Computed values

compound & symmetry & system & theory & remark & result & experiment \\
\hline
Zr$_8$N$_5$ & R$\bar{3}$m, no. 166 & spin-orbit: if heavy & r2SCAN & - & phonon-limited resistivity at room temperature along the most conductive direction (r2SCAN, with any spin-orbit correction) 43.04 μΩ·cm; resistivity anisotropy ρ$_{max}$/ρ$_{min}$ (r2SCAN, with any spin-orbit correction) 1.92; r2SCAN Ziman electron-phonon resistivity at 77 K, SOC-corrected where applicable 5.42 μΩ·cm; relative increase in electron-phonon resistivity with temperature at room temperature in r²SCAN (spin-orbit correction included, if any) 0.414 % per K; Drude relaxation time at room temperature (r2SCAN, with any spin-orbit correction) 7.5 fs; r2SCAN plasma energy including any spin-orbit correction 3.57 eV & - \\
La11Ru4Cd9 & Cmmm & - & r2SCAN & the magnetic order is undecided & total magnetic moment per atom 0.05 μB per atom & - \\
HIO3 & P212121 & - & HSE06 & - & calculated band gap 4.53 eV & - \\
Mg$_2$InSbO$_6$ & R3, no. 146 & pair: In Mg & PET-MAD scaled to r2SCAN, in a cluster expansion on structures that the potential relaxed and DFT didn't & - & DFT-scaled disordering temperature from a machine-learning potential's cluster expansion 1000 K; T for full site disorder (MLIP-based CE, DFT-scaled) 1690 K; degree of antisite disorder at T = 1000 K from an ML-potential cluster expansion rescaled to DFT 26.6 %; energy of ordering from an MLFF-trained cluster expansion scaled to density functional theory 20 meV/atom & - \\
Mg3Fe8Cd & R3m & (11-26) surface & r2SCAN & - & surface energy γ 1.58 J/m² & - \\
V3B2 & P4/mbm & - & r2SCAN & - & shear modulus 215 GPa; tensile modulus 509 GPa & - \\
Cu$_2$MgGeSeS$_3$ & Cm, no. 8 & - & HSE06 & - & calculated band gap 1.80 eV & - \\
BaCu$_2$V$_2$O$_8$ & I$\bar{4}$2d, no. 122 & - & r2SCAN+U & - & mean atomic volume 12.8 A^3/atom & volume = 12.72 Å³/atom (diffraction) \\